Calculated properties

In2GaAlN4 [Imm2], -1% biaxial strain in the (001) plane by DFT-PBEsol => mean atomic volume 13 Å³ per atom
CuAuSn [I4/mmm, No. 139], +3.6% strain applied along the [100] axis by DFT-PBEsol => mean atomic volume 18 Å³ per atom
CoPt3 [Pm-3m], +2% biaxial strain in the (110) plane by DFT-PBEsol => magnetic moment 0.8 μB per atom; vs expt.: unstrained Co0.25Pt0.75 (Pm-3m): saturation moment per atom 0.7 μB
ordered Sr$_{0.8}$Ca$_{0.2}$Te [R$\bar{3}$m, No. 166] by GW (G0W0@HSE06) => calculated E$_g$ 2.8 eV
KCN (potassium cyanide) [R3m, No. 160], at 10 GPa by DFT (LDA) => calculated E$_g$ 3.8 eV
Ta3W4 [I4/mmm] by DFT-HSE06 => DOS within ~0.2 eV of E$_F$ 0.523 states/eV per atom
SiCl$_3$ [R$\bar{3}$, No. 148], at 1.5 GPa by r2SCAN+D3(BJ) => calculated E$_g$ 5.4 eV
C$_{18}$H$_{10}$Cl$_2$O$_2$S$_2$ [P$\bar{1}$, No. 2], at 3 GPa by mBJ (remark: doubtful) => direction-averaged hole mass m$_h$ (harmonic mean) 4.648 m₀
VS [Pnma], -2.4% biaxial strain in the (010) plane by WC => DOS within ~0.2 eV of E$_F$ 0.897 states/eV per atom
Mg$_4$NiPtS$_8$ [C2/m, No. 12], -1.6% strain applied along the [100] axis by DFT-r2SCAN => unit-cell edge length a 12.47 angstrom, lattice constant b 7.174 angstrom, c-axis length 7.304 angstrom, mass per unit volume 3.739 g/cc, average nearest-neighbor distance 2.368 angstrom, smallest first-neighbour distance of sulfur 2.294 angstrom
ScPbIO$_6$ [P312, No. 149], using the GaPbIO$_6$ cell parameters by DFT-PBEsol => bulk modulus K 119 GPa
In$_2$SnO [P6$_3$/mmc, No. 194] by MACE-MPA-0 (machine-learned potential) => lowest optical phonon frequency at Γ (imaginary shown as negative) -151.5 cm⁻¹
CrNiSi [Pnma, No. 62], 90° magnetic spiral by DFT (LDA) => largest local spin magnetic moment μ$_{spin}$ 0.837 μ_B
AgZn$_2$GaO$_4$ [Aem2, No. 39] by DFT-HSE06 => calculated E$_g$ 1.6 eV
Hf$_6$Ga$_2$Ge [P4/mmm, No. 123] by DFT-r2SCAN => mass per unit volume 10.93 g/cc, average nearest-neighbor distance 2.719 angstrom, unit-cell edge length a 4.840 angstrom, c-axis length 8.326 angstrom, average distance from the Ge site to its 6 nearest neighbors 2.453 angstrom
PtLi$_7$ [Fm$\bar{3}$m, No. 225] by DFT-r2SCAN => unit-cell edge length a 7.913 angstrom, mass per unit volume 3.266 g/cc, average nearest-neighbor distance 2.798 angstrom, smallest first-neighbour distance of lithium 2.798 angstrom, longest Li bond length in the first coordination shell 2.798 angstrom
K4Ag3AuZr2S8 [C2], -0.8% uniaxial strain along [001] by DFT-PBEsol => electron band mass 0.36 m₀
PtAu$_{15}$ [P$\bar{6}$m2, No. 187] by DFT-r2SCAN => DOS within ~0.4 eV of E$_F$ 0.309 states/eV per atom
SnSiSSe$_3$ [P2$_1$/m, No. 11], using the SnGeSSe$_3$ cell parameters by MVS => calculated direct gap E$_g$,dir 1.475 eV
Ca$_2$Ir$_4$ZnGe$_3$ [P$\bar{4}$m2, No. 115] by PET-OMAD-S (machine-learned potential) (remark: without LO-TO splitting) => highest-frequency Γ mode without LO–TO splitting 280 cm⁻¹
Sb$_6$MoO$_{12}$ [R$\bar{3}$, No. 148] by DFT-PBEsol => elastic stiffness constant C$_{13}$ 14.93 GPa, elastic stiffness constant C$_{33}$ 114.3 GPa, elastic stiffness constant C$_{44}$ 20.02 GPa, Voigt-Reuss-Hill Poisson ratio ν$_{VRH}$ 0.281, longitudinal sound velocity v$_l$ (polycrystalline) 3.164 km/s, aggregate shear-wave velocity V$_S$ 1.746 km/s
CsCl-type RhIn [Pm$\bar{3}$m, No. 221], (110) biaxial strain, ε$_∥$ = +1%, ε$_⊥$ = 0 by r2SCAN+rVV10 => calculated E$_g$ 0.0 eV
SrSbO$_3$ [C2/m, No. 12] by DFT-r2SCAN => E$_{form}$ -2.3 eV per atom
PtGeO$_2$ [P4/nmm, No. 129] by r2SCAN+rVV10 => calculated E$_g$ 0.0 eV
L12 CrPd$_3$, biaxially strained by -0.8% in the (001) plane by DFT-PBEsol => DOS within ~0.4 eV of E$_F$ 1.145 states/eV per atom, largest local spin magnetic moment μ$_{spin}$ 2.994 μ_B, strain energy E$_s$ 1.176 meV/atom, mean in-plane stress (negative in compression) -1.744 GPa
SmNiRuGe$_2$ [I$\bar{4}$m2, No. 119] by DFT-PBEsol => aggregate shear-wave velocity V$_S$ 2.727 km/s, elastic Debye temperature θ$_D$ 350.9 K
CsAgBr$_2$Cl [I4/mmm, No. 139] by DFT-r2SCAN => E$_{form}$ -1.2 eV per atom
Cs$_2$GeCl$_3$Br [I4mm, No. 107] by DFT-PBEsol => mean atomic volume 34 Å³ per atom
AgNi$_3$Al$_4$ [P4/mmm, No. 123] by DFT-r2SCAN => E$_{form}$ -0.5 eV per atom
CoAsS3 [C2/m] by r2SCAN+rVV10 => DOS within ~0.2 eV of E$_F$ 0.093 states/eV per atom
RhSn$_2$ [Cmce, No. 64], +1% strain applied along the [100] axis by DFT (LDA) => calculated E$_g$ 0.0 eV; vs expt.: unstrained RhSn2 (C16, I4/mcm): band gap 0 eV (a metal, no gap)
Al$_2$B$_4$As$_3$PSb$_2$ [Cm, No. 8], -3% strain applied along the [010] axis by DFT-HSE06 => unit-cell edge length a 19.47 angstrom, lattice constant b 3.558 angstrom, c-axis length 6.390 angstrom, mass per unit volume 4.748 g/cc, average nearest-neighbor distance 2.150 angstrom, smallest first-neighbour distance of antimony 2.218 angstrom